## alpha-dicobalt silicide
PBE+D3 results
heat of formation: -0.5 eV/atom
observed: formation enthalpy = -27.6 kcal/mol (298 K, listed as formation energy)

## orthorhombic cesium chromate (Cs2CrO4) [Pnma, #62]
PBE0 results
heat of formation: -1.9 eV/atom
observed: formation enthalpy = -341.57 kcal/mol (298 K)

## orthorhombic ZrGeTe4 [Cmc2_1, #36]
GGA-PBE results
heat of formation: -0.5 eV/atom

## monoclinic lithium azide (LiN3) [C2/m, #12]
LAK results
heat of formation: -0.2 eV/atom
observed: formation enthalpy = 2.6 kcal/mol (298 K)

## trigonal manganese bromide (MnBr2) [P-3m1, #164]
PBE+D3 results
remark: D3 may have made this false
heat of formation: -0.8 eV/atom
observed: formation enthalpy = -1.311 eV/atom (298 K)

## FeB-type hafnium monosilicide [Pnma, #62]
MACE-MPA-0 (a learned potential that was trained on PBE), at its own relaxed structure and not DFT's results
heat of formation: -0.8 eV/atom
observed: formation enthalpy = -142.26 kJ/mol

## orthorhombic zinc silicon nitride
r²SCAN results
heat of formation: -1.0 eV/atom

## calcite-type magnesium carbonate
GGA-PBE results
heat of formation: -2.0 eV/atom
observed: formation enthalpy = -1096 kJ/mol (298 K)

## Tm2CdS4 thiospinel
revPBE+D3 results
heat of formation: -1.7 eV/atom

## rhombohedral RbTi2(PO4)3 [R-3c, #167]
MS2 results
heat of formation: -2.7 eV/atom

## CoSn-type RhPb
HSE results
heat of formation: -0.3 eV/atom
observed: formation enthalpy = -33 kJ/mol (high-temperature direct synthesis calorimetry)

## trigonal cesium nitrate
revTPSS results
heat of formation: -1.0 eV/atom
observed: formation enthalpy = -118.11 kcal/mol (298 K)

## zinc-blende boron antimonide
revPBE+D3 results
heat of formation: 0.3 eV/atom

## orthorhombic K3Cu3Th2S7 [Cmcm, #63]
LAK results
heat of formation: -1.6 eV/atom

## pyrite-type rhodium diselenide
OFR2 results
heat of formation: -0.5 eV/atom

## K4Ge(P2S6)2 [C2/c]
optB86b-vdW results
heat of formation: -0.7 eV/atom

## monoclinic titanium trisulfide (TiS3) [P2_1/m, #11]
rev-vdW-DF2 results
heat of formation: -1.1 eV/atom

## monoclinic Na2CdSnS4 [C2, #5]
DFT-LDA results
heat of formation: -0.8 eV/atom

## calcite-type iron borate [R-3c, #167]
r²SCAN results
heat of formation: -2.1 eV/atom

## monoclinic CASN (CaAlSiN3) [Cc, #9]
r2SCAN-L results
heat of formation: -1.4 eV/atom

## zinc-blende indium antimonide [F-43m, #216]
rev-vdW-DF2 results
heat of formation: -0.1 eV/atom
observed: formation enthalpy = -29.3 kJ/mol, or -0.152 eV/atom (zincblende, 298 K)

## antifluorite sodium telluride
PBE+D3 results
heat of formation: -0.9 eV/atom
observed: formation enthalpy = -351.3 kJ/mol (298 K)

## monoclinic Ba6SbB3S12 [P2_1/c, #14]
r2SCANh results
heat of formation: -1.7 eV/atom

## olivine-type Mg2GeSe4
vdW-DF2 results
heat of formation: -0.9 eV/atom

## monoclinic tungsten dioxide [P2_1/c, #14]
PBE+D3 results
heat of formation: -1.9 eV/atom
observed: formation enthalpy = -589.5 kJ/mol (298.15 K)

## cubic GdPdBi [F-43m, #216]
r2SCAN+rVV10 results
heat of formation: -1.0 eV/atom

## empressite (AgTe)
revPBE+D3 results
heat of formation: 0.0 eV/atom

## monoclinic KEuPSe4 [P2_1/m, #11]
HSEsol results
heat of formation: -1.1 eV/atom

## ICl [P21/c]
HSE06, corrected for spin-orbit coupling results
remark: it relaxed far from the starting structure
heat of formation: -0.2 eV/atom
observed: formation enthalpy = -8.03 kcal/mol (298 K)

## LaCuOSe [P4/nmm]
BEEF-vdW results
heat of formation: -2.0 eV/atom

## orthorhombic copper thiophosphate (Cu3PS4) [Pmn2_1, #31]
PBE+D3 results
heat of formation: -0.3 eV/atom

## monoclinic Bi2CdS4 [C2/m, #12]
BEEF-vdW results
heat of formation: -0.5 eV/atom